First-principles data

Q: What does PBEsol give for Cd2SSe (space group No. 8) (Cm site ordering, fraction of unlike pairs = 56%)?
A: The formation enthalpy is -0.60 eV atom⁻¹.

Task: estimate the PBE+D3 result for BiSbSeTe2 (space group No. 44).
Answer: electronic DOS in a window of about ±0.2 eV centered on the Fermi energy 0.635 states/eV per atom

Task: estimate the r2SCAN+rVV10 result for CoNbS4 (space group No. 187).
Answer: electronic DOS in a window of about ±0.2 eV centered on the Fermi energy 0.727 states/eV per atom

Task: estimate the PBE result for Re3N2S3 (space group No. 189).
Answer: average volume per atom 12.8 Å³/atom

Task: estimate the GW (G0W0 from PBE) result for Na2PtH6 (space group No. 225) ((001) in-plane biaxial strain of +3%, no out-of-plane cell relaxation).
Answer: theoretical lowest direct bandgap 6.616 eV

Task: estimate the WC result for Cs2CuBiF6 (space group No. 225).
Answer: electron effective mass m* 0.81 m0

Q: What does PBEsol give for a 2D sheet of CaCl2 (uniaxial strain of +1.5% in the sheet plane, transverse to the shortest primitive vector) (remark: doubtful)?
A: The electron effective mass m* is 0.96 m0.

Task: estimate the revPBE result for tetragonal PbTiO3 (space group P4mm).
Answer: theoretical lowest direct bandgap 2.262 eV

Task: estimate the r²SCAN result for CsKH6SnO6 (space group No. 146) (+3% isotropic strain within the (0001) plane).
Answer: lattice parameter a 7.145 Å, c lattice constant 11.99 Å, crystal density 3.689 g/cm3, mean nearest-neighbor separation 1.302 Å, shortest bond length from O to its first coordination sphere 0.979 Å and longest O bond length in the first coordination shell 0.981 Å

Q: What does PBEsol give for LiNa2CuSe2 (space group No. 187) (-1% isotropic strain within the (0001) plane)?
A: The wavenumber of the lowest-lying optical phonon at the Brillouin zone centre (negative if imaginary) is 59.93 cm⁻¹.

Q: What does PBEsol give for As2Sn2O7 (space group No. 227)?
A: The formation enthalpy is -1.17 eV atom⁻¹.

Task: estimate the HSEsol result for a 2D sheet of CPH6F.
Answer: theoretical bandgap 5.55 eV

Task: estimate the HSE06 result for GeSi7 (space group No. 156).
Answer: theoretical lowest direct bandgap 1.535 eV

Q: What does PBE give for BeLaMn12 (space group No. 226)?
A: The formation enthalpy is 0.04 eV atom⁻¹.

Q: What does PBE give for SiC (space group Imm2)?
A: The electronic DOS in a window of about ±0.2 eV centered on the Fermi energy is 0.213 states/eV per atom.

Task: estimate the r²SCAN result for Fe2SeO6 (space group No. 150).
Answer: magnetic moment 0.00 μB/atom

Q: What does HSE06@PBE give for GeSiC2 (space group No. 115)?
A: The theoretical lowest direct bandgap is 2.659 eV.

Q: What does HSE03 give for Sr4Hf3O10 (space group No. 139) (with the lattice vectors of Sr4Ti3O10)?
A: The theoretical lowest direct bandgap is 5.301 eV.

Q: What does PBEsol give for CoNiSi4 (space group No. 123) (-1.5% isotropic strain within the (001) plane)?
A: The lattice parameter a is 3.719 Å, the c lattice constant is 5.422 Å, the crystal density is 5.093 g/cm3, the mean nearest-neighbor separation is 2.291 Å, the shortest bond length from Ni to its first coordination sphere is 2.315 Å and the longest Ni bond length in the first coordination shell is 2.315 Å.

Task: estimate the PBE+rVV10L result for Fe (space group No. 139).
Answer: average volume per atom 10.6 Å³/atom
In the lab, Fe (Im-3m) shows a volume of 11.73 Å³/atom (diffraction).

Q: What does r²SCAN give for InGa2Al3N6 (space group Cm) (+0.5% uniaxial strain along [001])?
A: The average volume per atom is 11.6 Å³/atom.

Q: What does SevenNet-0 (machine-learned potential) give for Al2InGaO6 (space group No. 187)?
A: The wavenumber of the lowest-lying optical phonon at the Brillouin zone centre (negative if imaginary) is -214.8 cm⁻¹.

Task: estimate the PBE+D3(BJ) result for LiSbTe2 (space group No. 164) (ε = -3% along [0001], all other strain components zero).
Answer: theoretical lowest direct bandgap 0.655 eV

Task: estimate the rev-vdW-DF2 result for In2GaAl3P2N4 (space group P1) (+3.6% biaxial strain in the (001) plane, other dimensions held) (remark: doubtful).
Answer: m_h* (harmonic average over directions) 0.301 m0

Task: estimate the r2SCAN+SOC result for L12 ZrIr3 (space group Pm-3m).
Answer: average volume per atom 15.5 Å³/atom
Measurements on it find a volume of 15.29 Å³/atom (diffraction).

Q: What does PBEsol give for Al3PAsSb (space group No. 156)?
A: The elastic stiffness c13 is 36.50 GPa, the elastic stiffness c33 is 134.9 GPa, the elastic stiffness c44 is 31.40 GPa, the Poisson's ratio (Voigt–Reuss–Hill average) is 0.272, the H_V (empirical estimate) is 5.492 GPa and the longitudinal sound velocity v_l (polycrystalline) is 5.722 km s⁻¹.

Q: What does PET-MAD-S 1.6 (machine-learned potential) give for AuHgSn8 (space group No. 21) (ε = +1.6% along [100], all other strain components zero)?
A: The strain energy is 1.468 meV/atom and the σ (uniaxial, tension positive) is 1.089 GPa.

Task: estimate the PBE result for CuSiSb2 (space group No. 123).
Answer: average volume per atom 20.9 Å³/atom

Q: What does MACE-MPA-0+D3(BJ) (machine-learned potential) give for SiSn (space group Cm) (+2% biaxial strain in the (001) plane, other dimensions held)?
A: The strain energy is 9.074 meV/atom and the mean in-plane normal stress in the tension-positive convention is 2.550 GPa.

Q: What does PBE give for TaMo (space group No. 65)?
A: The lattice parameter a is 3.233 Å, the unit-cell edge length b is 4.670 Å, the c lattice constant is 4.477 Å, the crystal density is 13.60 g/cm3, the mean nearest-neighbor separation is 2.761 Å and the shortest bond length from Mo to its first coordination sphere is 2.761 Å.

Task: estimate the PBEsol result for cristobalite-type GeO2 (space group No. 92) (-1.6% isotropic strain within the (110) plane).
Answer: lattice parameter a 4.964 Å, c lattice constant 7.070 Å, crystal density 3.990 g/cm3, mean nearest-neighbor separation 1.753 Å, shortest bond length from O to its first coordination sphere 1.753 Å and longest O bond length in the first coordination shell 1.756 Å
When unstrained GeO2 (tetragonal, P42/mnm) is measured, the density is 6.239 g/cm³ (298 K). When unstrained GeO2 (α-cristobalite type, P41212) is measured, a = 4.99, c = 7.06 Å.

Task: estimate the optB88-vdW result for ZrSSe (space group No. 186) (with the lattice vectors of MoSSe).
Answer: electronic DOS in a window of about ±0.2 eV centered on the Fermi energy 0.622 states/eV per atom